Simulation summary

tetragonal ordered Pt2AgIn0.5Ga0.5 (P4/mmm), (001) biaxial strain, ε = +1% by DFT (r2SCAN) -> lattice constant a 2.974 Å, lattice constant c 29.39 Å, density 15.08 g/cm³, mean distance to the nearest neighbour 2.748 Å, shortest distance from Ag to its first shell of neighbours 2.871 Å, longest distance from Ag to its first shell of neighbours 2.974 Å
Ge3Sn8C (P3m1), +1.5% biaxial strain in the (0001) plane by DFT (r2SCAN) -> lattice constant a 4.387 Å, lattice constant c 21.24 Å, density 5.534 g/cm³, mean distance to the nearest neighbour 2.572 Å, shortest distance from Sn to its first shell of neighbours 2.595 Å, longest distance from Sn to its first shell of neighbours 2.839 Å
CdSnZn2O4 (P2/m) by DFT (r2SCAN) -> lattice constant a 5.523 Å, lattice constant b 3.238 Å, lattice constant c 5.728 Å, density 7.276 g/cm³, mean distance to the nearest neighbour 2.188 Å, β of the conventional cell 108.4 °
AlInSe3 (R3m) by HSE06+D3 -> lattice constant a 3.853 Å, lattice constant c 29.10 Å, density 5.043 g/cm³, mean distance to the nearest neighbour 2.538 Å
Y4As3 (R-3m), at 4 GPa by DFT (r2SCAN) -> lattice constant a 4.027 Å, lattice constant c 37.90 Å, density 5.432 g/cm³, mean distance to the nearest neighbour 2.802 Å
monoclinic ordered Hf0.5Zr0.25Ti0.25Si (Pm), -4.5% [100] uniaxial strain by DFT (r2SCAN) -> lattice constant a 4.966 Å, lattice constant b 3.774 Å, lattice constant c 6.926 Å, density 7.784 g/cm³, mean distance to the nearest neighbour 2.521 Å, shortest distance from Zr to its first shell of neighbours 2.636 Å
tetragonal Cs2AlH4F (P4/mmm) by hybrid DFT (HSE06) -> lattice constant a 6.408 Å, lattice constant c 3.948 Å, density 3.236 g/cm³, mean distance to the nearest neighbour 2.091 Å
brannerite-type ZnV2O6 by DFT (r2SCAN) -> lattice constant a 9.260 Å, lattice constant b 3.495 Å, lattice constant c 6.574 Å, density 4.431 g/cm³, mean distance to the nearest neighbour 1.746 Å, β of the conventional cell 112.0 ° [measured: a = 9.265, b = 3.524, c = 6.589 Å (monoclinic ambient phase, 300 K, powder XRD, on the paper's own axes); ZnV2O6 (C2): density 4350 kg/m³]
triclinic C6H12N2S4 (P-1), 1 GPa by r2SCAN+D3(BJ) -> lattice constant a 5.614 Å, lattice constant b 6.417 Å, lattice constant c 7.407 Å, density 1.679 g/cm³, mean distance to the nearest neighbour 1.203 Å, shortest distance from H to its first shell of neighbours 1.030 Å
γ-glycine (C2H5NO2), 4 GPa by HSE06+D3 -> lattice constant a 6.687 Å, lattice constant c 5.345 Å, density 1.807 g/cm³, mean distance to the nearest neighbour 1.116 Å, shortest distance from H to its first shell of neighbours 1.032 Å, longest distance from H to its first shell of neighbours 1.088 Å [measured: C2H5NO2 (P32) at ambient pressure: a = 7.014, c = 5.483 Å (173 K, diffraction)]
trigonal Si2Te3 (P-31m) by r2SCAN+rVV10 -> lattice constant a 6.795 Å, density 5.146 g/cm³, mean distance to the nearest neighbour 2.536 Å [measured: Si2Te3 (hexagonal, P-31c): density 4.53 g/cm³ (X-ray)]
monoclinic CdGePAs (Cc) by hybrid DFT (HSE06) -> lattice constant a 8.305 Å, lattice constant b 8.304 Å, lattice constant c 6.873 Å, density 5.069 g/cm³, mean distance to the nearest neighbour 2.420 Å
C14 YOs2 (P6_3/mmc) by DFT (r2SCAN) -> lattice constant a 5.272 Å, lattice constant c 8.916 Å, density 14.53 g/cm³, mean distance to the nearest neighbour 2.769 Å, shortest distance from Y to its first shell of neighbours 3.100 Å, longest distance from Y to its first shell of neighbours 3.284 Å [measured: a = 5.307, c = 8.786 Å (MgZn2 type (C14))]
trigonal Hf4SnS7Se3 (P3m1), +0.8% [11-20] uniaxial strain by HSE06+D3 -> lattice constant a 3.666 Å, lattice constant c 30.64 Å, density 5.996 g/cm³, mean distance to the nearest neighbour 2.562 Å, shortest distance from Se to its first shell of neighbours 2.652 Å, longest distance from Se to its first shell of neighbours 2.661 Å
Zr4MnPdP2 (Pm) by DFT (r2SCAN) -> lattice constant a 5.389 Å, lattice constant b 3.728 Å, lattice constant c 7.632 Å, density 6.801 g/cm³, mean distance to the nearest neighbour 2.582 Å, β of the conventional cell 110.5 °
rhombohedral Ti5Si (R32) by DFT (r2SCAN) -> lattice constant a 5.036 Å, lattice constant c 13.27 Å, density 4.572 g/cm³, mean distance to the nearest neighbour 2.730 Å, shortest distance from Si to its first shell of neighbours 2.698 Å, longest distance from Si to its first shell of neighbours 2.915 Å
tetragonal Cs4WO5 (I4) by hybrid DFT (HSE06) -> lattice constant a 8.854 Å, lattice constant c 6.124 Å, density 5.503 g/cm³, mean distance to the nearest neighbour 2.255 Å
orthorhombic ordered MgS0.5Te0.5 (Pmc2_1) by DFT-PBEsol -> lattice constant a 4.304 Å, lattice constant b 7.399 Å, lattice constant c 6.884 Å, density 3.155 g/cm³, mean distance to the nearest neighbour 2.535 Å
hexagonal RbTiBr3 (P6_3/mmc), (11-20) biaxial strain, ε = -1.6% by DFT-PBEsol -> lattice constant a 7.498 Å, lattice constant c 5.683 Å, density 4.413 g/cm³, mean distance to the nearest neighbour 2.807 Å, shortest distance from Rb to its first shell of neighbours 3.541 Å, longest distance from Rb to its first shell of neighbours 3.833 Å [measured: unstrained RbTiBr3 (P63/mmc): a = 7.527, c = 6.316 Å (experimental cell quoted from ICSD 154257)]
monoclinic C13H6Cl2N3O2 (P2_1/c), (001) biaxial strain, ε = -4.5% by HSE06+D3 -> lattice constant a 6.759 Å, lattice constant b 15.12 Å, lattice constant c 12.70 Å, density 1.704 g/cm³, mean distance to the nearest neighbour 1.206 Å, shortest distance from N to its first shell of neighbours 1.038 Å [measured: C13H6Cl2N3O2 (P21/c): a = 7.134 Å (single crystal, 293 K, single-crystal X-ray diffraction, on the paper's own axes)]
trigonal In2Al4P5Sb (P3m1) by hybrid DFT (HSE06) -> lattice constant a 4.048 Å, lattice constant c 19.87 Å, density 3.618 g/cm³, mean distance to the nearest neighbour 2.420 Å, shortest distance from P to its first shell of neighbours 2.355 Å, longest distance from P to its first shell of neighbours 2.541 Å
RhCu2Al4 (Cmmm) by DFT (r2SCAN) -> lattice constant a 6.078 Å, lattice constant b 8.093 Å, lattice constant c 4.051 Å, density 5.631 g/cm³, mean distance to the nearest neighbour 2.527 Å
tetragonal NaLaTi2O6 (P4/mmm), 10 GPa by DFT (r2SCAN) -> lattice constant a 3.805 Å, lattice constant c 7.715 Å, density 5.257 g/cm³, mean distance to the nearest neighbour 2.052 Å, shortest distance from Na to its first shell of neighbours 2.691 Å, longest distance from Na to its first shell of neighbours 2.794 Å
Ga4Al3N3As4 (Imm2), +3% biaxial strain in the (010) plane by DFT (r2SCAN) -> lattice constant a 3.778 Å, lattice constant b 3.614 Å, lattice constant c 36.28 Å, density 4.703 g/cm³, mean distance to the nearest neighbour 2.211 Å, shortest distance from Ga to its first shell of neighbours 2.042 Å